Calculated properties

Crystal & Symmetry & measured & Theory & Remark & Result \\
\hline
AgP3Se6 & R3 & - & r2SCAN+D4 & - & calculated smallest direct band-gap energy Eg,dir 1.49 eV \\
chalcopyrite ZnGeAs2 & I-42d & band gap = 1.15 eV & DFT (r2SCAN) & - & calculated smallest direct band-gap energy Eg,dir 0.61 eV \\
shortite C3Ca2Na2O9 & - & optical gap = 6.05 eV (powder, UV cutoff edge in diffuse reflectance) & DFT (r2SCAN) & - & calculated smallest direct band-gap energy Eg,dir 5.44 eV \\
hexagonal antiperovskite Ba3BiN & - & - & hybrid DFT (HSE06) & - & calculated smallest direct band-gap energy Eg,dir 1.41 eV; calculated band-gap energy (incl. SOC) 0.99 eV \\
HgO4Y2 & C2/m, no. 12 & - & hybrid DFT (HSE06) & - & calculated smallest direct band-gap energy Eg,dir 3.96 eV; calculated band-gap energy (incl. SOC) 3.85 eV; calculated density 7.09 g/cc; signed distance to the hull of all other phases (positive above) -5 meV/atom \\
Sr2VCl6 & P21/c & - & hybrid DFT (HSE06) & - & calculated smallest direct band-gap energy Eg,dir 4.45 eV; calculated band-gap energy (incl. SOC) 4.41 eV \\
brownmillerite In2O5Sr2 & Ima2, no. 46 & - & hybrid DFT (HSE06) & - & calculated smallest direct band-gap energy Eg,dir 2.32 eV \\
Ca5MgO6 & C2/m, no. 12 & - & hybrid DFT (HSE06) & - & calculated smallest direct band-gap energy Eg,dir 6.03 eV \\
PbSe3 & P2_1/m, no. 11 & - & r2SCAN+rVV10 & - & calculated smallest direct band-gap energy Eg,dir 0.36 eV \\
Bi2Pb2Te5 & P-3m1, no. 164 & - & hybrid DFT (HSE06) & - & calculated smallest direct band-gap energy Eg,dir 1.02 eV; calculated band-gap energy (incl. SOC) 0.00 eV \\
L21 Ru2SnTi & - & - & hybrid DFT (HSE06) & - & calculated smallest direct band-gap energy Eg,dir 0.72 eV; calculated band-gap energy (incl. SOC) 0.65 eV \\
LiMgO4V & Cmcm, no. 63 & band gap = 3.43 eV (powder, UV-Vis diffuse reflectance) & hybrid DFT (HSE06) & - & calculated smallest direct band-gap energy Eg,dir 5.21 eV \\
MnO4Se5Th4 & I4/mmm, no. 139 & - & DFT (r2SCAN) & - & calculated smallest direct band-gap energy Eg,dir 0.55 eV \\
CuBC4N4 & P-43m & density = 1.94 g/cm³ (experimental density, not X-ray) & hybrid DFT (HSE06) & - & calculated smallest direct band-gap energy Eg,dir 4.95 eV; calculated density 1.84 g/cc; signed distance to the hull of all other phases (positive above) 510 meV/atom \\
cubic PbZrO3 & Pm-3m & density = 7.9826 g/cm³ (cubic perovskite, 520 K, X-ray density from lattice constant) & hybrid DFT (HSE06) & - & calculated smallest direct band-gap energy Eg,dir 3.48 eV; calculated density 8.06 g/cc; signed distance to the hull of all other phases (positive above) 100 meV/atom \\
BaPb(BO3)2 & R-3 & - & DFT (r2SCAN) & - & calculated smallest direct band-gap energy Eg,dir 2.99 eV \\
Ca5N5U & C2/m, no. 12 & - & hybrid DFT (HSE06) & - & calculated smallest direct band-gap energy Eg,dir 1.67 eV \\
cubic K2O3Sn2 & - & - & DFT (r2SCAN) & - & calculated smallest direct band-gap energy Eg,dir 1.54 eV \\
InS & P6_3/mmc, no. 194 & InS (Pnnm): smallest direct gap = 2.44 eV (single crystal, 300 K, optical measurements), band gap = 1.9 eV (single crystal, 300 K, optical measurements) & hybrid DFT (HSE06) & - & calculated smallest direct band-gap energy Eg,dir 1.69 eV; calculated band-gap energy (incl. SOC) 1.69 eV \\
wurtzite-kesterite Cu2S4SiZn & - & Cu2S4SiZn (wurtz-stannite, Pmn21): smallest direct gap = 3.48 eV (single crystal, E parallel to c, extrapolated to 0 K, piezoreflectance) & hybrid DFT (HSE06) & - & calculated smallest direct band-gap energy Eg,dir 3.11 eV \\
Tb7CoI12 & R-3 & - & hybrid DFT (HSE06) & 4f levels left out & calculated smallest direct band-gap energy Eg,dir 0.78 eV; calculated band-gap energy (incl. SOC) 0.72 eV \\
AlF6LiMg & P321, no. 150 & - & hybrid DFT (HSE06) & - & calculated smallest direct band-gap energy Eg,dir 10.38 eV \\
C2O & Cmcm, no. 63 & - & hybrid DFT (HSE06) & - & calculated smallest direct band-gap energy Eg,dir 3.03 eV \\
Nd2O6PtZn & P2_1/c, no. 14 & - & hybrid DFT (HSE06) & 4f levels left out & calculated smallest direct band-gap energy Eg,dir 3.39 eV \\
BiCaFS2 & P4/nmm, no. 129 & - & HSE06+D3 & - & calculated smallest direct band-gap energy Eg,dir 1.02 eV; calculated band-gap energy (incl. SOC) 0.48 eV; calculated density 5.36 g/cc; signed distance to the hull of all other phases (positive above) 36 meV/atom \\
brucite (H2MgO2) & - & - & hybrid DFT (HSE06) & - & calculated smallest direct band-gap energy Eg,dir 6.45 eV \\
fergusonite NbNdO4 & - & - & hybrid DFT (HSE06) & 4f levels left out & calculated smallest direct band-gap energy Eg,dir 5.36 eV \\
AgCdAlTe3 & Cm & - & HSE06+D3 & - & calculated smallest direct band-gap energy Eg,dir 1.46 eV; calculated band-gap energy (incl. SOC) 1.33 eV; calculated density 5.69 g/cc; signed distance to the hull of all other phases (positive above) 23 meV/atom \\
SrGeSe2 & P21/c & - & hybrid DFT (HSE06) & - & calculated smallest direct band-gap energy Eg,dir 1.99 eV; calculated band-gap energy (incl. SOC) 1.98 eV \\
Cu2GaInS4 & I-4, no. 82 & - & hybrid DFT (HSE06) & - & calculated smallest direct band-gap energy Eg,dir 1.71 eV; calculated band-gap energy (incl. SOC) 1.70 eV; calculated density 4.51 g/cc; signed distance to the hull of all other phases (positive above) 3 meV/atom \\
AsMnNaO4 & Pnma, no. 62 & - & hybrid DFT (HSE06) & - & calculated smallest direct band-gap energy Eg,dir 3.72 eV; calculated band-gap energy (incl. SOC) 3.49 eV \\
AlLa3Se6 & Cmc2_1, no. 36 & - & hybrid DFT (HSE06) & - & calculated smallest direct band-gap energy Eg,dir 2.62 eV; calculated band-gap energy (incl. SOC) 2.59 eV; calculated density 5.16 g/cc; signed distance to the hull of all other phases (positive above) 4 meV/atom \\